{"compound": "Ge6STe5", "space_group": "P1, #1", "system": "+1.5% biaxial strain in the (001) plane, other dimensions held", "method": "HSE06@PBE", "calculated band gap [eV]": 0.78}
{"compound": "SnK2GeCl6", "space_group": "Pm, #6", "system": "+1.5% biaxial strain in the (100) plane", "method": "DFT-PBEsol", "calculated smallest direct gap [eV]": 2.786}
{"compound": "CuSnO2", "space_group": "P4mm", "system": "+3% biaxial strain in the (001) plane, other dimensions held", "method": "rev-vdW-DF2", "energy relative to the unstrained cell [meV/atom]": 19.02, "mean in-plane stress, positive in tension [GPa]": 6.234}
{"compound": "TaTeSe", "system": "ultrathin sheet", "method": "DFT-r2SCAN", "calculated band gap [eV]": 0.00}
{"compound": "ordered Ga0.75Al0.25As", "space_group": "P-4m2, #115", "system": "+1% biaxial strain in the (001) plane", "method": "DFT-PBE", "remark": "without LO-TO splitting", "highest zone-center phonon frequency [cm-1]": 359}
{"compound": "Ge3Hf3N8", "space_group": "P-6, #174", "system": "-2% biaxial strain in the (0001) plane", "method": "PET-OMat-S+D3(BJ) (machine-learned potential)", "energy relative to the unstrained cell [meV/atom]": 8.548, "mean in-plane stress, positive in tension [GPa]": -4.604}
{"compound": "Co8Sr3C6", "space_group": "Fmmm, #69", "method": "DFT-PBE", "largest spin moment on one atom [μB]": 0.460}
{"compound": "NiCo2Ru6Nb3", "space_group": "Pmm2, #25", "system": "at 12 GPa", "method": "DFT-PBEsol", "density of states within about 0.4 eV of the Fermi level [states/eV per atom]": 0.954}
{"compound": "La2S2Te", "space_group": "P-3m1", "system": "on the lattice of Nd2S2Te", "method": "DFT-r2SCAN", "calculated band gap [eV]": 2.15}
{"compound": "C15 V2Hf", "space_group": "Fd-3m, #227", "method": "DFT-PBEsol", "volume [Å³/atom]": 15.7, "lab value": "volume = 16.87 Å³/atom (diffraction)"}
{"compound": "SnSi5Ge6", "space_group": "Pm, #6", "system": "+1.6% uniaxial strain along [100]", "method": "DFT-r2SCAN", "remark": "doubtful: the k-points may have missed a band edge, or a crossing of bands", "mean electron effective mass [m_e]": 0.36}
{"compound": "MnCoNi2", "space_group": "Pmmm", "system": "on the lattice of MnCoPt2", "method": "DFT (LDA)", "density of states within about 0.4 eV of the Fermi level [states/eV per atom]": 1.513, "largest spin moment on one atom [μB]": 3.466}
{"compound": "Sb4Se3S3", "space_group": "Pmn21", "system": "-0.8% biaxial strain in the (010) plane", "method": "PBE+D3(BJ)", "hole mass (harmonic mean over directions) [m_e]": 1.400, "energy relative to the unstrained cell [meV/atom]": 0.881, "mean in-plane stress, positive in tension [GPa]": -0.689}
{"compound": "Al3N2P", "space_group": "Imm2, #44", "method": "DFT (LDA)", "elastic Debye temperature [K]": 737.3}
{"compound": "CaPbZr2O6", "space_group": "I-42m", "system": "on the lattice of SrPbZr2O6", "method": "DFT-PBE", "hole mass (harmonic mean over directions) [m_e]": 1.335}
{"compound": "rutile tin dioxide", "space_group": "P4_2/mnm, #136", "system": "+2.4% biaxial strain in the (001) plane", "method": "PET-OMat-S+D3(BJ) (machine-learned potential)", "lowest optical phonon at the zone centre (negative if imaginary) [cm⁻¹]": 132.9}